First-principles data

ZrGeO₄ in P-4m2 was studied in MACE-MPA-0 (machine-learned potential) (remark: without LO-TO splitting), where its highest Γ-point phonon frequency equals 670 cm^-1. Experimentally, ZrGeO4 (I41/a) has a highest zone-centre phonon of 802 cm⁻¹ (powder, Raman spectroscopy).
Within PBEsol, Li2MnF6 in P-31m is found to have a density of 3.461 g/cm³, an average distance from each atom to its closest neighbor of 1.861 Å, an a of 4.831 Å, a c-axis lattice parameter of 4.339 Å and a d_min(Mn–any atom) of 1.816 Å.
corundum-type In2O3 in R-3c was studied in GLLB-SC, where its me* equals 0.23 mₑ. Experimentally, In2O3 (Ia-3) has an electron mass of 0.3 m_e (crystalline).
ordered Mg₀.₅Zn₀.₅O in C2/m was studied in PBEsol+U, where its computed band gap equals 2.88 eV. Measurements on Mg0.5Zn0.5O (alloy, P63mc) find a band gap of 4.5 eV (film).
Within rVV10, VCl₃ in R-3 (+1.5% biaxial strain in the (0001) plane, other dimensions held) (remark: not the ground state) is found to have a net magnetic moment μ of 0.00 Bohr magnetons per atom.
Within PBE, HfNiSi2 in Pmn21 (+1.5% uniaxial strain along [100], other dimensions held) is found to have a mean density of states in a window of roughly ±0.2 eV centred on EF of 0.291 states/eV per atom, a strain energy of 2.442 meV per atom and a uniaxial stress (tension positive) of 3.822 GPa.
Within RPBE, a free-standing 2D crystal of CrGaS₂Cl₂ (on the lattice of CrGaS2Br2) is found to have a net magnetic moment μ of 0.50 Bohr magnetons per atom.
ordered TiGa₀.₅Al₀.₅ in Cmmm was studied in PBE, where its mean density of states in a window of roughly ±0.2 eV centred on EF equals 0.857 states/eV per atom, its mean Fermi velocity ⟨vF⟩ equals 3.224 10⁵ m/s, its G_VRH equals 70.94 GPa, its VRH-averaged elastic modulus E equals 176.8 GPa, its Poisson's ratio (Voigt–Reuss–Hill average) equals 0.246 and its longitudinal sound velocity vl (polycrystalline) equals 6.487 km s⁻¹.
α-PbO2-type SnO2 in Pbcn was studied in r2SCAN, where its computed band gap equals 1.61 eV. Experiment gives SnO2 (Pbcn) a band gap of 3.74 eV (film, optical transmission).
Within r²SCAN+rVV10, TaSn₂S₅Se in P3m1 is found to have a mean density of states in a window of roughly ±0.2 eV centred on EF of 0.237 states/eV per atom.
Within r2SCAN, Mn₃Co₃AsP₂ in P-62m (+6.75% shear strain between [1-100] and [11-20]) (remark: doubtful: it includes the strain energy of another functional's geometry) is found to have a strain energy of 16.53 meV per atom.
Within PBE, rhombohedral KNbO₃ in R3m (started as Cc) is found to have a ΔEf of -2.56 eV per atom. Experiment gives KNbO3 (orthorhombic perovskite, Amm2) a formation enthalpy of -1336 kJ/mol (powder, 298 K, oxide melt solution calorimetry with thermochemical cycle).